Calculated properties

Compound, Space group, System, Functional, Remark, Result, expt.
Y₅Ge₃C, No. 193, -, r2SCAN, -, calculated density 5.52 g/cc; energy above the convex hull of competing phases 34 meV atom⁻¹; cohesive energy of the solid 5.29 eV per atom; density of states at the Fermi energy 0.70 per eV per atom, -
Ba3Ca2Si2N6, C2/c, "temperature: 300, mass of: Ba, mass: 40.1", "Boltzmann equation in the hybrid HSE06, with Ba's mass set to 40.1", -, "κC/(κP + κC) at T = 300 K (phonon BTE, HSE06, mass substitution on one element) 13.00 %; four-phonon scattering fraction for heat-carrying phonons at 300 K (BTE, HSE06, one element's mass changed) 7.4 %; MFP above which phonons carry half of the heat at 300 K (HSE06 Boltzmann transport, mass of one element altered) 21.2 nm; lattice thermal conductivity along the a axis at 300 K from the Boltzmann transport equation using HSE06, with the mass of one element altered 4.46 W m-1 K-1; κL along b at 300 K (BTE, HSE06, one element's mass modified) 3.17 W m-1 K-1; c-axis κL at 300 K (HSE06, phonon BTE, one element's mass modified) 3.09 W m-1 K-1", -
Ca₂Cu₂HfS₅, No. 12, -, r²SCAN+rVV10, -, E_form -1.61 eV per atom, -
spinel ZnCo₂S₄, -, "temperature: 300, mass of: Co, mass: 27.0", "Boltzmann equation in r²SCAN, with Co's mass set to 27", -, "relative coherence contribution to the lattice thermal conductivity at 300 K (BTE, r2SCAN, one element's mass changed) 1.59 %; Γ_4ph/Γ_total of heat-carrying phonons at 300 K (r2SCAN, BTE, mass of one element changed) 3.3 %; mean free path Λ50 at which the normalized cumulative κ_lat reaches 0.5 (r²SCAN BTE, one element's mass modified, T = 300 K) 167.3 nm; lattice thermal conductivity along the a axis at 300 K from the Boltzmann transport equation in r2SCAN with the atomic mass of one element changed 21.56 W m-1 K-1; b-axis lattice thermal conductivity at 300 K (BTE, r2SCAN) with the atomic mass of one element changed 21.56 W m-1 K-1; κL along c at 300 K (r2SCAN BTE, mass of one atomic species changed) 21.56 W m-1 K-1", -
zircon-type dysprosium orthovanadate, -, "element: O, hole: whole", "r²SCAN, with a whole hole", -, position of the first maximum in the first derivative of the full-core-hole O K-edge XAS spectrum 530.5 eV; O K-edge first-peak energy with a full core hole 530.9 eV; absorption cross-section at the first O K-edge peak with a full core hole 0.921 Mb; energy of the strongest O K-edge peak (full core hole) 532.3 eV, -
tetragonal lead(II) titanate, No. 99, -, r²SCAN+rVV10, -, E_form -2.60 eV per atom, formation enthalpy -1195 kJ/mol (298 K)
Ca2Ta2O7, C2/m, -, r2SCAN, -, static dielectric constant κ 9.3, "Ca2Ta2O7 (monoclinic weberite polytype): static permittivity 22.6 (ceramic, microwave frequency, corrected for porosity)"
HgInAsSe, No. 160, -, r2SCAN, -, calculated density 6.72 g/cc; energy above the convex hull of competing phases 11 meV atom⁻¹; cohesive energy of the solid 2.41 eV per atom; density of states at the Fermi energy 0.00 per eV per atom, -
HfZrO4, P21, (10-2) surface, r2SCAN, -, specific surface energy 1.50 J/m^2, -
KV₃O₇, No. 12, -, r2SCAN, -, G-modulus 42 GPa; elastic modulus 105 GPa, -
Th₆MnHg₂, No. 189, -, r2SCAN, with spin-orbit coupling, energy above the convex hull of competing phases 46 meV atom⁻¹, -
Cu₃Mo₂O₈(OH)₂, No. 2, -, r²SCAN+U, -, ω_max(Γ) without LO-TO splitting 3622 cm-1; strongest IR peak intensity normalized to the sum of all IR intensities 26 %; maximum IR mode intensity 2860 km/mol per formula unit; total integrated infrared absorption intensity per unit volume 52.57 km/mol per Å³; strongest IR peak wavenumber 784 cm-1, -
Ni3RuSi4, Pm, "(011) surface, no spin", r2SCAN, -, specific surface energy 1.79 J/m^2, -
cubic perovskite barium zirconium oxide, -, -, HSE06, -, calculated direct gap Eg^dir 4.98 eV, "smallest direct gap 4.89 eV (cubic perovskite, UV-visible transmittance)"
FeIr₅Al₆, No. 65, -, time-dependent r²SCAN, -, energy loss at the strongest EEL peak by time-dependent density functional theory 24.4 eV, -
Sr2VN3, C2/c, -, r2SCAN, -, V/N 16.1 Å^3/atom, -